Li2MgMn3O8 in R-3m was studied in PBE0, where its computed width of the largest electronic gap close to EF equals 4.216 eV, its computed energy gap between occupied and unoccupied states equals 4.216 eV and its maximum site-projected spin moment equals 2.687 μB. In experiments on Li2MgMn3O8 (cation-ordered cubic spinel, P4332), the ordered moment is 3 μB (powder, for Mn, 1.8 K, SQUID magnetisation isotherm up to 7 T). Within DFT-r2SCAN, the (001) surface of ZrTi₄N₅ in I4/m (8.6 Å slab) is found to have a workfunction of 2.48 eV. F substituting for O (3-fold site) in SnSiO4 in Cmmm (1 in 16) was studied in PW91, where its computed width of the largest electronic gap close to EF equals 1.371 eV and its computed energy gap between occupied and unoccupied states equals 0.000 eV. A neutral N vacancy in Nb2CN in Pmmn (32-atom cell) was studied in DFT-PBE, where its density of states within about 0.4 eV of the Fermi energy equals 0.402 states/eV per atom. The (001) surface of rock-salt PbSe in Fm-3m (9.3 Å film) was studied in DFT-PBEsol, where its electron affinity χ equals 3.79 eV. In the lab, PbSe (Fm-3m) shows an electron affinity of 4.2 eV. Within PBEsol+D3, the (110) surface of CaC₂-I (8.1 Å slab) (remark: doubtful: it includes the strain energy of another functional's geometry) is found to have an E_surf of 0.56 J/m^2. Within DFT-PBEsol, the (11-20) surface of Cd₂SeTe in P3m1 (8.9 Å slab) is found to have an electron affinity χ of 4.07 eV. Sn₂GeS₂Se₄ in Cm was studied in PBE+D3(BJ), where its V/N equals 23.4 A^3/atom. SrHf5 in P2/m was studied in PET-OMat-S (machine-learned potential), where its formation enthalpy equals 0.35 eV per atom. Within r2SCAN+rVV10, the (10-10) surface of delta′-NbN in P63/mmc (5.1 Å film) is found to have a density of states within about 0.2 eV of the Fermi energy of 0.718 states/eV per atom. CaMgCdS₃ in P-62m was studied in BLYP, where its V/N equals 24.5 A^3/atom. The (010) surface of WSiGe in Cmmm (8.0 Å slab) was studied in DFT (LDA), where its E_surf equals 2.11 J/m^2. Within HSE06@PBE, MgCdZn₂O₄ in P3m1 is found to have a computed width of the largest electronic gap close to EF of 2.123 eV and a computed energy gap between occupied and unoccupied states of 2.123 eV. Within MACE-MPA-0 (machine-learned potential), Li2TaNbO6 in C2 is found to have a V/N of 12.6 A^3/atom. VNbC2 in C2/m was studied in DFT-PBEsol, where its formation enthalpy equals -0.54 eV per atom. The (11-20) surface of hcp Y (5.4 Å slab) was studied in DFT-PBEsol, where its density of states within about 0.2 eV of the Fermi energy equals 2.073 states/eV per atom.